Calculated properties

nickel cobalt sulfide (Fd3̄m, no. 227) | r2SCAN | a 9.293 Å [experiment: a = 9.392 Å (powder)]
ordered Ta₀.₅Nb₀.₅N(010) surface (Imm2, no. 44), 8.6 Å thick film | PBE | electron work function 4.9 eV
Cs₂Na₂PBr (P4mm, no. 99), Pb replacing Na (PbNa), doped with 25% lead | PBE | total spin magnetic moment of the cell 1 μ_B | largest local spin magnetic moment μ_spin 0.069 μ_B
Na₃Sn, slab model of the (100) surface, roughly 10 Å in thickness, outermost Na sites occupied by La | r²SCAN+D3(BJ)+SOC | density of states within about 0.2 eV of the Fermi energy 0.791 states/eV per atom